First-principles data

According to MS1, CsCl-type UAs has a density of states within about 0.2 eV of the Fermi level of 2.104 states/eV per atom, a mean Fermi velocity of 1.305 10⁵ m/s, a spin polarisation near the Fermi level of 89.67 % and a largest spin moment on one atom of 2.607 μB. In experiments on UAs (Fm-3m), the ordered moment is 2.25 μB (for U). At the rev-vdW-DF2 level, a hexagonal TaCu₂(112̄0) slab in P6/mmm (slab thickness = 10.5 Å) shows a density of states within about 0.2 eV of the Fermi level of 0.767 states/eV per atom. At the DFT (PBEsol) level, a rhombohedral CdSnAsSb(112̄0) slab in R3m (slab thickness = 6.7 Å) shows a density of states within about 0.2 eV of the Fermi level of 0.363 states/eV per atom. At the DFT (PBEsol) level, a tetragonal TiTaWAl(110) slab in P4mm (slab thickness = 9.2 Å) shows a density of states within about 0.2 eV of the Fermi level of 0.794 states/eV per atom. At the vdW-DF3-opt1 level, the (10-10) surface of MgSc2Pd3 in P-3m1 (11.9 Å film) shows a density of states within about 0.2 eV of the Fermi level of 0.619 states/eV per atom. At the r2SCAN meta-GGA level, a rhombohedral Nb₃C₂(0001) slab in R3̄c (slab thickness = 10.0 Å) shows a density of states within about 0.2 eV of the Fermi level of 0.609 states/eV per atom. According to HSE06 hybrid DFT, a tetragonal Hf₂NbGa(110) slab in P4/mmm (slab thickness = 9.7 Å) has a density of states within about 0.2 eV of the Fermi level of 0.905 states/eV per atom. At the r²SCAN+rVV10 level, HfNb3CN2 in Imm2 shows a density of states within about 0.2 eV of the Fermi level of 0.419 states/eV per atom. At the r2SCAN meta-GGA level, a tetragonal Nb₃Ir₄Zn(110) slab in P4/mmm (slab thickness = 8.1 Å) shows a density of states within about 0.2 eV of the Fermi level of 0.848 states/eV per atom. According to r²SCAN+rVV10, a hexagonal MnGe(101̄0) slab in P6/mmm (slab thickness = 15.9 Å) has a density of states within about 0.2 eV of the Fermi level of 0.398 states/eV per atom, a spin polarisation near the Fermi level of -7.64 % and a largest spin moment on one atom of 3.161 μB. According to r2SCAN meta-GGA, a (101̄0) slab of Hf₆CuTe₂ (slab thickness of about 13 Å, indexed in the ordered cell, Hf atoms nearest the surface replaced with Zr) (remark: doubtful: the cells may be in different spin or electronic states, so their differences needn't come from the stated change) has a density of states within about 0.2 eV of the Fermi level of 0.611 states/eV per atom. According to BLYP, a tetragonal SrIr₂Si₂(100) slab in P4/nmm (slab thickness = 8.3 Å) has a density of states within about 0.2 eV of the Fermi level of 0.555 states/eV per atom. According to DFT (PBEsol), the (100) surface of SrZnGa in Imm2 (4.6 Å film) has a density of states within about 0.2 eV of the Fermi level of 0.718 states/eV per atom. At the r²SCAN+D3(BJ)-ATM level, a tetragonal Sc₄AuGa₃(110) slab in P4/mmm (slab thickness = 11.8 Å) shows a density of states within about 0.2 eV of the Fermi level of 0.704 states/eV per atom. At the HSE06 hybrid DFT level, the (10-10) surface of Y2Cu6Al in P-3m1 (13.9 Å film) (remark: doubtful) shows a density of states within about 0.2 eV of the Fermi level of 0.452 states/eV per atom. At the MS-PBEl level, orthorhombic Au₂Ag₃ in Fdd2 shows a density of states within about 0.2 eV of the Fermi level of 0.284 states/eV per atom. According to DFT (PBEsol), a tetragonal In₃Sn(100) slab in I4/mmm (slab thickness = 9.4 Å) (remark: doubtful) has a density of states within about 0.2 eV of the Fermi level of 0.607 states/eV per atom. According to HSE06 hybrid DFT, a B2 VRu(110) slab (slab thickness = 4.2 Å) has a density of states within about 0.2 eV of the Fermi level of 0.711 states/eV per atom. At the vdW-DF3-opt1 level, a (100) slab of Rh₂InSn (slab thickness ca. 9 Å, Miller indices {110} in the underlying cubic lattice, Ga substitution at the outermost In positions) shows a density of states within about 0.2 eV of the Fermi level of 0.592 states/eV per atom. At the r2SCAN meta-GGA level, a rhombohedral InGaAs₂(112̄0) slab in R3̄m (slab thickness = 5.8 Å) shows a density of states within about 0.2 eV of the Fermi level of 0.377 states/eV per atom. At the r2SCAN meta-GGA level, the (11-20) surface of LaPtAs in P-6m2 (8.7 Å film) shows a density of states within about 0.2 eV of the Fermi level of 0.249 states/eV per atom. At the r²SCAN+rVV10 level, the (010) surface of FeTi2Si2 in C2/m (7.5 Å film) shows a density of states within about 0.2 eV of the Fermi level of 0.618 states/eV per atom, a spin polarisation near the Fermi level of -9.35 % and a largest spin moment on one atom of 2.457 μB. According to HSE06 hybrid DFT, an orthorhombic Mg₈Au₃Sn₂(010) slab in Cmmm (slab thickness = 20.5 Å) has a density of states within about 0.2 eV of the Fermi level of 0.364 states/eV per atom. According to r2SCAN meta-GGA, the (001) surface of V4AgTe8 in F-43m (10.9 Å film) has a density of states within about 0.2 eV of the Fermi level of 0.467 states/eV per atom, a spin polarisation near the Fermi level of 18.26 % and a largest spin moment on one atom of 2.024 μB. According to HSE06 hybrid DFT, a rhombohedral SrMgPd₄Sn₂(112̄0) slab in R3̄m (slab thickness = 4.5 Å) (remark: doubtful) has a density of states within about 0.2 eV of the Fermi level of 0.368 states/eV per atom. According to DFT-LDA, the (111) surface of YbIn3 in Pm-3m (7.9 Å film) has a density of states within about 0.2 eV of the Fermi level of 0.639 states/eV per atom. At the r2SCAN meta-GGA level, the (100) surface of TiMoCu in P4/nmm (4.7 Å film) shows a density of states within about 0.2 eV of the Fermi level of 0.896 states/eV per atom. At the r2SCAN meta-GGA level, the (100) surface of CaRuNiSi2 in I-4m2 (7.9 Å film) shows a density of states within about 0.2 eV of the Fermi level of 0.457 states/eV per atom. According to r²SCAN+SOC, a tetragonal Y₅CuTe₄(110) slab in I4/m (slab thickness = 13.4 Å) (remark: doubtful: the average over energy may be far from the value at the Fermi level itself, and can even change the other way) has a density of states within about 0.2 eV of the Fermi level of 0.425 states/eV per atom. At the r²SCAN+rVV10 level, a tetragonal Y₄Ge₂N(001) slab in I4/mmm (slab thickness = 7.5 Å) shows a density of states within about 0.2 eV of the Fermi level of 0.720 states/eV per atom. At the r2SCAN meta-GGA level, rhombohedral MgScPd₄Sn₂ in R3̄m shows a density of states within about 0.2 eV of the Fermi level of 0.411 states/eV per atom. At the HSEsol level, the (100) surface of SrMg2InGe in I4mm (9.1 Å film) (remark: doubtful) shows a density of states within about 0.2 eV of the Fermi level of 0.323 states/eV per atom.